Calculations on a two-dimensional (2D) nanosheet of ZrSSe with GFN1-xTB (tight binding) yield a theoretical energy gap of 0.77 eV.
Experimentally, Hf3N4 (I-43d) has a band gap of 2.05 eV (soft X-ray absorption and emission spectroscopy). Calculations on cubic Hf3N4 with LDA yield a theoretical energy gap of 1.03 eV.
With PBE0, we obtain for ScIn3O6 [R3, rhombohedral] a theoretical energy gap of 4.17 eV.
Calculations on Ge3C [P-4m2, tetragonal] with PBE yield a theoretical energy gap of 0.00 eV.
Calculations on Pb2InNbO6 [Amm2] with HSE06 yield a theoretical energy gap of 3.95 eV.
With PBE0@PBE, we obtain for Pd3Nb2Te8 [Pbam] (remark: doubtful: the step to a band edge, which was taken from another method's bands, may not hold here) a theoretical energy gap of 1.24 eV.
Calculations on NbF5 [I4/m] with HSE06@PBE yield a theoretical energy gap of 7.03 eV.
With HSE06, we obtain for a two-dimensional (2D) nanosheet of ZrTiSe2Te2 (biaxial strain ε∥ = +1.5%) a theoretical energy gap of 0.00 eV.
With PBEsol+D3(BJ), we obtain for GaAlN2 [Cm, monoclinic] a theoretical energy gap of 2.98 eV.
With r2SCAN, we obtain for Ag2Cu2PF [P4mm, tetragonal] (external pressure of 20 GPa) a theoretical energy gap of 0.00 eV.
With HSE06, we obtain for CaBi2SnO6 [R-3] a theoretical energy gap of 3.98 eV.
Calculations on W3Cu2Al4 [C222, orthorhombic] with TPSS yield a theoretical energy gap of 0.00 eV.
Calculations on TaPtAs2Br2 [Pm] with LDA yield a theoretical energy gap of 0.00 eV.
With PBE+rVV10L, we obtain for NbAg [Pm-3m, cubic] a theoretical energy gap of 0.00 eV.
Calculations on Sr2Pd5Cd5 [P-6m2] with PBE yield a theoretical energy gap of 0.00 eV.
Calculations on buetschliite (K2CaC2O6) ((10-10) in-plane biaxial strain of -1%) with PBE0@PBE yield a theoretical energy gap of 7.33 eV.